{"formula": "NaCl-type ThSb", "xc": "PBEsol, at 300 K with vibrations", "vibrationally corrected PBEsol equilibrium volume at 300 K [Å3/atom]": 31.37, "observed": "volume 31.52 Å³/atom (diffraction)"}